Calculated properties

crystal & space group & system & method & remark & result & experimental value \\
\hline
tetragonal Rb₃CdH₅ & I4/mcm & - & r²SCAN & - & volume 21.4 Å³/atom & - \\
cubic Hg₃Se₂Cl₂ & I2₁3 & - & HSE & - & volume 28.5 Å³/atom & volume = 26.56 Å³/atom (diffraction) \\
rhombohedral PbGeSi₈ & R3m & - & GGA-PBEsol & metallic, and in good metals electrons carry most of the heat; the lattice part leaves out scattering by electrons, so may be too high & lowest optical phonon at the zone centre (negative if imaginary) 37.12 cm⁻¹; mean lattice thermal conductivity at 300 K 13.67 W/(m K); lattice thermal conductivity across the c axis at 300 K 19.70 W/(m K); mean lattice thermal conductivity at 300 K with a single isotope of each element 14.87 W/(m K) & - \\
Sn3GeS2Se6 & P3m1 & - & DFT-LDA & - & elastic constant C44 11.13 GPa; Poisson's ratio (Hill average) 0.276 & - \\
Si-III & - & 1.5 GPa & MS0 & - & volume 18.0 Å³/atom & Si (Ia-3) at ambient pressure: volume = 18.26 Å³/atom (diffraction) \\
tetragonal Ti₄IrAg & P4/mmm & 2 GPa & r²SCAN & - & lattice constant a 3.005 Å; lattice constant c 10.69 Å; density 8.462 g/cm³; mean distance to the nearest neighbour 2.739 Å; shortest distance from Ti to its first shell of neighbours 2.669 Å; longest distance from Ti to its first shell of neighbours 3.401 Å & - \\
monoclinic CuCd₂InSe₄ & Cm & biaxially strained by +1% in the (010) plane & SevenNet-0 (machine-learned potential) & - & lowest optical phonon at the zone centre (negative if imaginary) 33.95 cm⁻¹ & - \\
alpha-LiIO₃ & - & 10 GPa & AM05 & - & calculated band gap 2.17 eV & LiIO3 (P63) at ambient pressure: band gap = 4.0 eV (room-temperature experimental gap) \\
Rb6OTe2 & Fm-3m & - & DFT-LDA & - & volume 33.9 Å³/atom & - \\
VMo3S2Se6 & P3m1 & - & vdW-DF-cx+SOC & - & magnetic moment 0.07 μB/atom & - \\
monoclinic CsRbH₄As₂ & Pm & - & r²SCAN & - & mean distance from the As site to its 2 nearest neighbours 1.525 Å & - \\
triclinic LaIn₂AuO₆ & P1̄ & - & r²SCAN0+SOC & - & calculated smallest direct gap 4.741 eV & - \\
hexagonal SrHgSi & P6₃/mmc & - & PET-MAD-S 1.6 (machine-learned potential) & without LO-TO splitting & highest zone-center phonon 252 cm-1 & - \\
GaAlSe3 & R3c & - & revM06 & - & calculated smallest direct gap 2.637 eV & - \\
hexagonal Ba₂Ga₃Si & P6/mmm & biaxially strained by -3% in the (112̄0) plane & HISS & - & calculated band gap 0.00 eV & - \\
rhombohedral Sr₂Rh₃Zn & R3̄m & - & r²SCAN & - & lattice constant a 5.582 Å; lattice constant c 12.72 Å; density 7.974 g/cm³; mean distance to the nearest neighbour 2.809 Å; mean distance from Sr to its 16 nearest neighbours 3.233 Å & - \\
Rb2CrBr4 & I4/mmm & on the lattice of Rb2CrCl4 & OFR2 & - & calculated band gap 0.00 eV & - \\
anatase TiO2 & I41/amd & +0.8% biaxial strain in the (001) plane & GGA-PBEsol & - & volume 11.4 Å³/atom & unstrained TiO2 (I41/amd): volume = 11.17 Å³/atom (diffraction) \\
hexagonal PdSn & P6₃/mmc & - & GGA-PBEsol & without LO-TO splitting & highest zone-center phonon 221 cm-1 & - \\
tetragonal TaRh & P4/mmm & - & MS2 & - & volume 15.4 Å³/atom & - \\
Sc2Ru3Ga & Cmmm & - & HSE12s & - & lowest optical phonon at the zone centre (negative if imaginary) 120.8 cm⁻¹ & - \\
orthorhombic Cd₂HgMgTe₄ & Pmm2 & - & MACE-MPA-0 (machine-learned potential) & - & volume 36.4 Å³/atom & - \\
V3B4 & Immm & -2% uniaxial strain along [100] & PET-OMat-S (machine-learned potential) & without LO-TO splitting & highest zone-center phonon 892 cm-1 & - \\
ScGaAlN3 & P3m1 & +1% uniaxial strain along [1-100], other dimensions held & M06-SX & - & calculated smallest direct gap 3.607 eV & - \\
CaPr2S3 & P-3m1 & - & PET-OMat-S (machine-learned potential) & - & elastic constant C44 55.47 GPa; Poisson's ratio (Hill average) 0.283; longitudinal speed of sound in a polycrystal 4.921 km/s; transverse speed of sound in a polycrystal 2.708 km/s; elastic Debye temperature 310.9 K & - \\
monoclinic ZrPt₃S₃Se₅ & Pm & - & rVV10 & - & formation energy -0.62 eV/atom & - \\
ZnIn2S2TeSe & P1 & - & GGA-PBEsol & doubtful & mean electronic relative permittivity 8.036; long-wavelength refractive index (mean over directions) 2.835 & - \\
rhombohedral Cd₄N₂BrI & R3̄m & at the lattice parameters of Ca₄N₂BrI & B3LYP+SOC & doubtful: the k-points may have missed a band edge, or a crossing of bands & calculated band gap 0.35 eV & - \\
tetragonal InBN₂ & P4̄m2 & - & r²SCAN+rVV10 & - & electron effective mass 0.18 m_e & - \\
tetragonal PtAu & P4/nmm & SL with (m, n) = (2, 2) & GGA-PBEsol & - & calculated band gap 0.00 eV & Au0.5Pt0.5 (alloy): band gap = 0 eV (metallic, no gap) \\
Ga5P3Se3 & Pmm2 & - & PET-OMAD-S (machine-learned potential) & - & bulk modulus 53 GPa & - \\
hexagonal Zr₂GeN & P6₃/mmc & - & TM & - & formation energy -1.31 eV/atom & - \\